BN (Fmm2) by LDA => heat of formation -1.57 eV atom⁻¹ [measured: BN (hexagonal, P63/mmc): formation enthalpy -254.4 kJ/mol (298 K)]
Al$_2$InP$_3$ (P3m1) by PBE => heat of formation -0.47 eV atom⁻¹
C15 Al$_2$Sc (Fd$\bar{3}$m), at 6 GPa by r2SCAN => V/N 17.0 A^3/atom
cubic Laves phase Ni$_2$Zr by PBEsol => V/N 13.5 A^3/atom [measured: volume 13.78 Å³/atom (diffraction)]
PtSnS$_4$ (P3m1), biaxial ε$_∥$ = -0.8%, (0001) plane by WC => electron band mass 0.53 m₀
face-centered cubic Pd by PBEsol => c$_{44}$ 74.19 GPa [measured: C44 71.7 GPa (single crystal, 300 K, adiabatic)]
thortveitite-type Y$_2$Si$_2$O$_7$, under uniaxial strain of +0.5% in the [001] direction by PBE => lattice parameter a 6.911 angstrom, unit cell dimension b 9.045 angstrom, c 4.805 angstrom, calculated density 3.911 g/cc, mean nearest-neighbour distance 1.756 angstrom, shortest Si–X distance (X in the first shell) 1.639 angstrom [measured: Y2Si2O7 (C2/m): a = 6.873, b = 8.97, c = 4.718 Å (298 K, on the paper's own axes); unstrained Y2Si2O7 (β, C2/m): density 4.02 g/cm³ (theoretical (X-ray) density)]
Zn$_2$CdO$_3$ (Cm), under uniaxial strain of +1.5% in the [100] direction by HSE06@PBE => computed E$_{gap}$ 1.74 eV
TiZrHfPb$_3$O$_9$ (P3m1), biaxial ε$_∥$ = -1%, (0001) plane by PET-MAD-S 1.6 (machine-learned potential) => strain energy E$_s$ 2.503 meV/atom, mean in-plane normal stress in the tension-positive convention -2.950 GPa
Sn$_4$AgAu$_2$Co (P2/m), under uniaxial strain of +1% in the [010] direction by PBEsol => density of states within about 0.2 eV of the Fermi energy 0.545 states/eV per atom, spin polarization P close to the Fermi level -4.19 %, maximum local spin moment 0.290 μ_B, strain energy E$_s$ 0.476 meV/atom, axial stress under uniaxial loading (tensile positive) 0.730 GPa
TaWMo2Se8 (Cm), +0.75% uniaxial strain along [010] by PBE+D3(BJ) (remark: doubtful) => density of states within about 0.4 eV of the Fermi energy 0.271 states/eV per atom
Zn$_4$Cd$_4$STe$_7$ (Cm), +2% biaxial (100) strain at constant perpendicular cell length by PBE => mean nearest-neighbour distance 2.689 angstrom, shortest Zn–X distance (X in the first shell) 2.419 angstrom, largest Zn–ligand distance in the first coordination shell 2.785 angstrom
Al4S3Se3 (P2/m) by r2SCAN+D3(BJ) => electron band mass 0.31 m₀
cubic perovskite HfPbO$_3$ by PW91 (remark: doubtful) => hole effective mass (harmonic mean over directions) 0.518 m₀
TiTe$_2$, atomically thin sheet by WC => density of states within about 0.2 eV of the Fermi energy 0.472 states/eV per atom
GaInO$_3$ (R3c) by PBE0 => computed E$_{gap}$ 3.78 eV [measured: GaInO3 (β-Ga2O3 type, C2/m): band gap 3.3 eV (approximate)]